Crystal & Symmetry & System & Method & Remark & Enthalpy of formation [eV atom⁻¹] & experiment \\
\hline
TaW & Pm-3m & - & GGA-PBEsol & - & -0.10 & - \\
ZrSnSe4 & P-3m1 & - & rVV10 & - & -0.80 & - \\
Ca$_2$Mg$_4$PBi$_3$ & Cm & - & GGA-PBE & - & -0.62 & - \\
W2SiGe3 & Cm & - & PET-OMat-S (machine-learned potential) & - & 0.33 & - \\
Ta$_2$Nb$_3$C$_5$ & P$\bar{6}$m2 & - & optB86b-vdW & doubtful: it includes the strain energy of another functional's geometry & -0.25 & - \\
Zr$_3$Ta$_3$Sb$_4$ & Amm2 & - & rev-vdW-DF2 & doubtful: it includes the strain energy of another functional's geometry & -0.15 & - \\
Fe$_4$InAlB$_4$ & Cmmm & - & PET-OMat-S (machine-learned potential) & not the ground state & -0.21 & - \\
BaCa$_2$Mn$_2$O$_7$ & Cmcm & - & PBE+U & - & -2.60 & - \\
TiPtS$_4$ & P2/m & - & rev-vdW-DF2 & - & -0.90 & - \\
PtSSe & - & sheet & GGA-PBEsol & - & -0.37 & - \\
beryllium chloride & P$\bar{3}$m1 & - & PET-OMAD-S+D3(BJ) (machine-learned potential) & - & -1.32 & BeCl2 (α): formation enthalpy -490.4 kJ/mol (298 K) \\
MoPtS$_4$ & P$\bar{6}$m2 & - & PBE+D3(BJ) & - & -0.39 & - \\
GeAl & Cmmm & - & PET-OMAD-S (machine-learned potential) & - & 0.15 & - \\
InAlAsP & P3m1 & - & SCAN & doubtful: it includes the strain energy of another functional's geometry & -0.44 & - \\
anatase TiO2 & I41/amd & - & r²SCAN & - & -3.34 & formation enthalpy -218.1 kcal/mol, or -3.153 eV/atom (anatase, 298 K) \\
yttrium tantalate & P$\bar{4}$m2 & - & r²SCAN & - & -3.36 & YTaO4 (M' monoclinic, P2/c): formation enthalpy -2067 kJ/mol (powder, 298 K, oxide melt solution calorimetry with literature oxide enthalpies) \\
Co$_2$PtPdNi$_4$ & Pmmm & - & GGA-PBEsol & - & 0.00 & - \\
YInN$_2$ & I4/mmm & - & GGA-PBE & - & -0.67 & - \\
Ca$_3$SiSe & P3m1 & - & GGA-PBEsol & - & -0.83 & - \\
c-hafnium oxide & - & - & r²SCAN & doubtful: it includes the strain energy of another functional's geometry & -3.84 & HfO2 (phase not stated): formation enthalpy -1114 kJ/mol (298 K) \\
WRuAgAl & F$\bar{4}$3m & - & r2SCAN+rVV10 & doubtful: it includes the strain energy of another functional's geometry & 0.20 & - \\
LiPdAl$_2$ & Fm$\bar{3}$m & - & PET-OMAD-S (machine-learned potential) & - & -0.64 & - \\
SbNbP2Br2 & P-6m2 & - & DFT-LDA & - & -0.19 & - \\
Ge7Si3 & Imm2 & - & SevenNet-l3i5 (machine-learned potential) & - & 0.00 & - \\
Al$_8$Te$_2$Se$_3$S$_3$ & P3m1 & - & PET-OMat-S+D3(BJ) (machine-learned potential) & - & -0.61 & - \\
AuAsF$_4$ & Cmmm & - & PET-MAD-S 1.6+D3(BJ) (machine-learned potential) & - & -1.36 & - \\
SrAu$_2$ZrSe$_4$ & Imm2 & - & GGA-PBE & - & -0.78 & - \\
ScInN$_2$ & P3m1 & - & GGA-PBEsol & - & -0.87 & - \\
Pb$_2$ZnSeTe$_2$ & I4mm & - & r²SCAN & - & -0.41 & - \\
PbSi$_7$C$_4$Ge$_4$ & P3m1 & - & r²SCAN & doubtful: it includes the strain energy of another functional's geometry & 0.26 & - \\
WSSe & P$\bar{6}$m2 & 35% unlike-species pairs, P$\bar{6}$m2 ordering & PBE+D3(BJ) & - & -0.74 & - \\
MoOsSe$_2$Te$_2$ & P2/m & - & MACE-MPA-0 (machine-learned potential) & - & -0.09 & - \\